compound & symmetry & lab value & theory & result \\
\hline
BeZn₃Te₄ & Pmn2₁, orthorhombic & - & r2SCAN+rVV10 & calculated least direct gap 2.10 eV \\
PoO₄Te & Pca2₁, orthorhombic & - & hybrid DFT (HSE06) & calculated least direct gap 3.16 eV \\
CdInAsTe & Pmc21 & - & hybrid DFT (HSE06) & calculated least direct gap 0.56 eV; calculated band gap with spin-orbit coupling 0.35 eV \\
YPtSb & F-43m & band gap = 0.16 eV (high-temperature resistivity) & hybrid DFT (HSE06) & calculated least direct gap 0.89 eV \\
Cs3HfIBr6 & P4/mbm & - & hybrid DFT (HSE06) & calculated least direct gap 3.86 eV; calculated band gap with spin-orbit coupling 3.53 eV \\
B2O3 & Pc & - & hybrid DFT (HSE06) & calculated least direct gap 7.85 eV \\
ZnPbK₂O₄ & P2/c, monoclinic & - & hybrid DFT (HSE06) & calculated least direct gap 2.79 eV \\
TiZrSrO₅ & C2/c, monoclinic & - & hybrid DFT (HSE06) & calculated least direct gap 5.39 eV; calculated band gap with spin-orbit coupling 5.32 eV \\
Y2O2Se & P-3m1 & - & hybrid DFT (HSE06) & calculated least direct gap 3.40 eV; calculated band gap with spin-orbit coupling 3.04 eV \\
TlCs₂Br₅ & Pnma, orthorhombic & - & hybrid DFT (HSE06) & calculated least direct gap 2.06 eV \\
In₂CaTe₂ & R3̄m, rhombohedral & - & hybrid DFT (HSE06) & calculated least direct gap 0.97 eV; calculated band gap with spin-orbit coupling 0.17 eV \\
Hf₂PbO₆ & P4₂/mnm, tetragonal & - & hybrid DFT (HSE06) & calculated least direct gap 3.26 eV; calculated band gap with spin-orbit coupling 3.29 eV \\
weberite-type TaY₃O₇ & C222₁, orthorhombic & - & hybrid DFT (HSE06) & calculated least direct gap 5.45 eV; density 6.37 g/cm³; energy above competing phases -11 meV/atom \\
ZrCu₂I₆ & Pc, monoclinic & - & r2SCAN+D4 & calculated least direct gap 1.51 eV \\
LiIn2SbTe2 & I-4m2 & - & hybrid DFT (HSE06) & calculated least direct gap 1.14 eV; calculated band gap with spin-orbit coupling 0.88 eV \\
BaCeO2(O2) & P42/mmc & - & hybrid DFT (HSE06) & calculated least direct gap 3.68 eV; calculated band gap with spin-orbit coupling 3.46 eV \\